First-principles data

| compound | symmetry | case | method | remark | result | expt. |
|---|---|---|---|---|---|---|
| In2O2F | Ibca | - | r2SCAN+rVV10 | - | energy of formation -1.84 eV/atom | - |
| trigonal manganese scandium sulfide (Mn6Sc2S9) | #162 | (10-11)-oriented surface | r2SCAN meta-GGA | - | surface energy 0.68 J/m2 | - |
| hexagonal zirconium tantalum nitride (ZrTa4N6) | #182 | - | Meep, on r2SCAN | - | wire-grid extinction ratio at 248 nm 55.7 dB; wire-grid transmittance at 248 nm 41 % | - |
| La5Sb3 | P63/mcm | - | r2SCAN meta-GGA | - | shear modulus 30 GPa; Young's modulus 77 GPa | - |
| tetragonal indium gallium telluride (InGaTe2) | #140 | - | HSE06+D3 | - | net moment 0.00 μB/atom | - |
| tetragonal AuCuSiTe4Zn | #82 | temperature: 300 | r2SCAN meta-GGA | - | lattice thermal conductivity along c at 300 K by the Boltzmann equation in r2SCAN 0.84 W/(m K) | - |
| cubic AlLaO6SiSr | #216 | - | HSE06 hybrid DFT | - | calculated band gap 5.94 eV | - |
| Ba2BiCdO6 | R-3 | - | r2SCAN meta-GGA | - | net moment 0.00 μB/atom | - |
| Zr3C2Cl2 | P63/mmc | - | r2SCAN meta-GGA | - | energy of formation -1.53 eV/atom | - |
| Cs2TlCuTiTe4 | P212121 | - | r2SCAN meta-GGA | - | net moment 0.00 μB/atom | - |
| orthorhombic ruthenium osmium silicide (RuOsSi4) | #64 | - | r2SCAN meta-GGA | - | density 7.97 g/cm³; energy above competing phases -1 meV/atom; cohesive energy 6.02 eV/atom | - |
| orthorhombic Cd2CsMgRbTe4 | #19 | - | r2SCAN+rVV10 | - | volume 40.7 Å³/atom | - |
| orthorhombic AsCdGaS | #24 | - | a photodiode's simulation (drift-diffusion, with HSE06's gap and AMSET on r2SCAN's bands) | - | photodiode bandwidth 53.32 GHz; bandwidth-efficiency product 50.85 GHz; saturation current density 8237.7 A/cm²; quantum efficiency at 530 nm 95 % | - |
| orthorhombic Au3Bi2Pt2Sc5Sn3 | #44 | - | HSE06 hybrid DFT | - | calculated band gap 0.43 eV | - |
| monoclinic Eu3Mg2O16Si4Sr3 | #13 | temperature: 300 | Boltzmann equation in r2SCAN | - | mean width of the phonons, as a share of their frequency, in r2SCAN at 300 K 4.2 %; share of the lattice thermal conductivity that is tunnelling between modes at 300 K by the Boltzmann equation in r2SCAN 46.41 % | - |
| Ca4ZnSi7 | Fmm2 | - | r2SCAN meta-GGA | - | volume 20.5 Å³/atom | - |
| rhombohedral bismuth gallium selenide (BiGaSe2) | #166 | - | G₀W₀@r2SCAN | - | lifetime of electrons at 2 eV by G0W0 11.7 fs; inelastic mean free path of electrons at 2 eV by G0W0 7.7 nm; inelastic mean free path of electrons at 5 eV by G0W0 2.9 nm; lifetime of holes at 2 eV by G0W0 10.8 fs; inelastic mean free path of holes at 2 eV by G0W0 7.4 nm | - |
| cubic magnesium rhodium copper silicide (Mg4RhCu6Si6) | #229 | - | DFT (PBEsol) | - | bulk modulus 120 GPa | - |
| orthorhombic lead magnesium oxide (PbMg2O4) | #55 | (111)-oriented surface | r2SCAN meta-GGA | - | surface energy 1.17 J/m2 | - |
| trigonal CaCu2Hf4Pt4SbScSn5 | #156 | temperature: 300 | Boltzmann equation in the hybrid HSE06 | k-mesh untested | mean lattice thermal conductivity at 300 K by the Boltzmann equation in HSE06 6.45 W/(m K); lattice thermal conductivity in HSE06 at 300 K in the worst direction 2.79 W/(m K); ratio of the lattice thermal conductivity in HSE06 at 300 K in the best direction to that in the worst 3 | - |
| orthorhombic intermetallic ScAl4 | #65 | - | r2SCAN meta-GGA | - | density 3.00 g/cm³; energy above competing phases 35 meV/atom; cohesive energy 4.03 eV/atom; states at Fermi level 0.29 per eV per atom | - |
| Fe2Pd | Immm | - | r2SCAN meta-GGA | - | shear modulus 48 GPa; Young's modulus 130 GPa | - |
| tetragonal intermetallic Sc4Pd3AuHg4 | #99 | - | r2SCAN meta-GGA | - | bulk modulus 113 GPa | - |
| rhombohedral titanium vanadium oxide (TiV2O7) | #148 | - | r2SCAN+U | - | net moment 0.00 μB/atom | - |
| LaAlN2 | P212121 | - | r2SCAN meta-GGA | - | energy of formation -1.51 eV/atom | - |
| orthorhombic intermetallic RbSnBi | #62 | (100)-oriented surface | r2SCAN meta-GGA | - | surface energy 0.17 J/m2 | - |
| trigonal AsBBaO5 | #152 | - | r2SCAN meta-GGA | - | volume 13.8 Å³/atom | AsBBaO5 (P31): volume 13.54 Å³/atom (diffraction) |
| orthorhombic yttrium aluminum sulfide (Y3AlS6) | #36 | - | HSE06+D3 | - | calculated least direct gap 3.15 eV; density 3.71 g/cm³; energy above competing phases 19 meV/atom | - |
| orthorhombic titanium nitride (Ti4N3) | #65 | - | r2SCAN with the coupling to phonons | - | Sommerfeld coefficient γ in r2SCAN 12.48 mJ/(mol K²) | - |
| cubic rubidium disilicate | #215 | temperature: 300 | Boltzmann equation in PET-MAD, on a structure that the potential relaxed and DFT didn't | - | mean lattice thermal conductivity at 300 K by the Boltzmann equation in a learned potential 1.41 W/(m K); lattice thermal conductivity in its best direction at 300 K by the Boltzmann equation in a learned potential 1.41 W/(m K); lattice thermal conductivity in its worst direction at 300 K by the Boltzmann equation in a learned potential 1.41 W/(m K); ratio of the best direction's lattice thermal conductivity to the worst's at 300 K by the Boltzmann equation in a learned potential 1.00; mean lattice thermal conductivity with one isotope of each element at 300 K by the Boltzmann equation in a learned potential 1.43 W/(m K); mean width of the phonons, as a share of their frequency, at 300 K by the Boltzmann equation in a learned potential 2.74 % | - |
| Gd2PdO4 | Cmce | temperature: 300 | Boltzmann equation in PET-OMat, on a structure that the potential relaxed and DFT didn't | - | share of the lattice thermal conductivity that is tunnelling between modes at 300 K by the Boltzmann equation in a learned potential 3.53 %; share of the heat-carrying phonons' scattering that is by four-phonon collisions at 300 K by the Boltzmann equation in a learned potential 4.3 %; free path beyond which half of the heat is carried at 300 K by the Boltzmann equation in a learned potential 35.3 nm; lattice thermal conductivity along a at 300 K by the Boltzmann equation in a learned potential 5.60 W/(m K); lattice thermal conductivity along b at 300 K by the Boltzmann equation in a learned potential 10.64 W/(m K); lattice thermal conductivity along c at 300 K by the Boltzmann equation in a learned potential 11.56 W/(m K) | - |
| tetragonal niobium beryllium silicide (Nb5BeSi2) | #140 | spin-orbit: if heavy | isotropic Eliashberg theory in r2SCAN | - | superconducting temperature by isotropic Eliashberg theory in r2SCAN, with any correction for spin-orbit coupling 7.7 K | - |